{"formula": "tetragonal GaAl2P3", "sg": "I-4m2", "case": "at the lattice parameters of GaAl2As3", "xc": "r2SCAN meta-GGA", "compression modulus [GPa]": 53}
{"formula": "rhombohedral W2Fe4ZnSn", "sg": "R-3m", "case": "spin-restricted", "xc": "vdW-DF2", "remark": "doubtful", "electronic DOS in a window of about ±0.4 eV centered on the Fermi energy [states/eV per atom]": 0.959}
{"formula": "orthorhombic MgHgZnTe3", "sg": "Imm2", "case": "+2% [010] uniaxial strain, lateral dimensions fixed", "xc": "DFT-LDA", "average electron effective mass [mₑ]": 0.06}
{"formula": "InAl2P3", "sg": "P3m1", "case": "-1% uniaxial strain along [1-100]", "xc": "DFT (PBE)", "lowest Γ-point phonon frequency excluding acoustic modes (imaginary reported as negative) [1/cm]": 64.87, "average electronic part of the relative permittivity": 8.917, "direction-averaged n(0)": 2.986}
{"formula": "CuAu-ordered InGaP2", "sg": "P-4m2", "xc": "GFN1-xTB (tight binding)", "atomic volume [Å3/atom]": 24}
{"formula": "rutile SnO2", "sg": "P4_2/mnm", "case": "-2% (001) biaxial strain", "xc": "DFT (PBE)", "atomic volume [Å3/atom]": 12, "expt.": "unstrained SnO2 (P42/mnm): volume = 11.92 Å³/atom (diffraction)"}
{"formula": "monoclinic SnGe2SiO8", "sg": "Pm", "case": "uniaxial strain ∥ [010]: -3%", "xc": "DFT (PBEsol)", "atomic volume [Å3/atom]": 10}
{"formula": "monoclinic RbNaH2O2", "sg": "Pm", "xc": "PBE0", "calculated E_g^dir [eV]": 4.873}
{"formula": "monoclinic Rb2O6BrCl", "sg": "Cm", "xc": "DFT (PBEsol)", "heat of formation [eV/atom]": -0.8}
{"formula": "ordered Bi2S1.5Te1.5", "case": "nanosheet, +3% in-plane uniaxial strain perpendicular to the shortest lattice vector, other dimensions fixed", "xc": "DFT (PBEsol)", "average electron effective mass [mₑ]": 0.11}
{"formula": "tetragonal Hf2AgIn", "sg": "P4mm", "xc": "DFT (PBEsol)", "heat of formation [eV/atom]": -0.1}
{"formula": "monoclinic TaWMo2P4", "sg": "Cm", "xc": "DFT (PBE)", "min. Mo–1NN distance [Å]": 2.458, "largest Mo–ligand distance in the first coordination shell [Å]": 2.509}
{"formula": "monoclinic YGa3Al4N8", "sg": "Pm", "xc": "DFT (PBEsol)", "mean distance between the yttrium site and the 4 closest atoms [Å]": 2.154}
{"formula": "PbZnS2", "sg": "P3m1", "xc": "rSCAN", "calculated bandgap [eV]": 1.0}
{"formula": "orthorhombic Zn4Fe4CO", "sg": "Pmmm", "xc": "DFT (PBEsol)", "ρ [g/cm3]": 7.035, "average nearest-neighbour interatomic distance [Å]": 2.098, "length of lattice vector a [Å]": 3.825, "unit-cell parameter b [Å]": 3.873, "c [Å]": 8.172, "mean distance between the zinc site and the 2 closest atoms [Å]": 1.984}
{"formula": "TiMo3Se4Te4", "sg": "P3m1", "case": "-1% biaxial strain in the (0001) plane", "xc": "vdW-DF2", "electronic DOS in a window of about ±0.4 eV centered on the Fermi energy [states/eV per atom]": 0.310}
{"formula": "orthorhombic ordered W0.2Mo0.8", "sg": "Fmmm", "case": "+1% (001) biaxial strain", "xc": "EAM (force field)", "elastic strain energy [meV/atom]": 4.476, "mean in-plane stress σ_∥ (positive = tensile) [GPa]": 4.487}
{"formula": "trigonal PtBi2", "sg": "P31m", "case": "-2% (0001) biaxial strain", "xc": "DFT (PBE)", "atomic volume [Å3/atom]": 27, "expt.": "unstrained PtBi2 (Pa-3): volume = 25.09 Å³/atom (diffraction)"}
{"formula": "Ba2TiSnO6", "sg": "P4/mmm", "xc": "optB88-vdW", "calculated E_g^dir [eV]": 1.980}
{"formula": "orthorhombic Al6P5As", "sg": "C222", "xc": "DFT (PBEsol)", "heat of formation [eV/atom]": -0.5}
{"formula": "rhombohedral Ga2ScAlN4", "sg": "R3m", "xc": "DFT (PBE)", "average electron effective mass [mₑ]": 0.39}
{"formula": "SnZnSSe", "sg": "R3m", "xc": "DFT (PBEsol)", "ρ [g/cm3]": 5.124, "average nearest-neighbour interatomic distance [Å]": 2.510, "length of lattice vector a [Å]": 3.840, "c [Å]": 22.47, "mean distance between the zinc site and the 6 closest atoms [Å]": 2.822}
{"formula": "hexagonal B2NP", "sg": "P-6m2", "xc": "rSCAN", "harmonic average of the effective mass of holes over crystal directions [mₑ]": 0.122}
{"formula": "rhombohedral NbBGe2", "sg": "R3m", "xc": "DFT (PBE)", "atomic volume [Å3/atom]": 16}
{"formula": "tetragonal WZrGe2", "sg": "P4/mmm", "case": "pressurized to 5 GPa", "xc": "DFT (PBE)", "atomic volume [Å3/atom]": 17}
{"formula": "tetragonal AuSn3", "sg": "I4/mmm", "xc": "MACE-MPA-0 (machine-learned potential)", "atomic volume [Å3/atom]": 25}
{"formula": "rhombohedral Li2TaNbO6", "sg": "R3", "xc": "DFT (PBE)", "remark": "doubtful", "average electron effective mass [mₑ]": 1.27}
{"formula": "W2TiIrO8", "sg": "Cmm2", "xc": "r2SCAN meta-GGA", "heat of formation [eV/atom]": -2.1}
{"formula": "K2NaAlF6", "sg": "Fm-3m", "case": "-0.75% biaxial strain in the (111) plane", "xc": "DFT (PBE)", "length of lattice vector a [Å]": 8.232, "ρ [g/cm3]": 2.884, "average nearest-neighbour interatomic distance [Å]": 2.095, "min. F–1NN distance [Å]": 1.837, "largest F–ligand distance in the first coordination shell [Å]": 1.837, "lattice strain perpendicular to the (111) planes [%]": 0.517, "expt.": "unstrained K2NaAlF6 (cubic elpasolite, Fm-3m): a = 8.122 Å; unstrained K2NaAlF6 (elpasolite, Fm-3m): density = 2.99 g/cm³ (given as specific gravity)"}
{"formula": "tetragonal Mg2ZrTiO6", "sg": "P4/mmm", "case": "pressurized to 5 GPa", "xc": "CHGNet 0.3.0 (machine-learned potential)", "remark": "without LO-TO splitting", "highest-frequency Γ mode without LO–TO splitting [1/cm]": 947}
{"formula": "monoclinic ordered WGe0.5Si1.5", "sg": "Cm", "case": "-2.4% (001) biaxial strain", "xc": "AM05", "calculated bandgap [eV]": 0.0}
{"formula": "orthorhombic InGa2N2As", "sg": "Imm2", "xc": "PET-MAD-S 1.6 (machine-learned potential)", "heat of formation [eV/atom]": -0.2}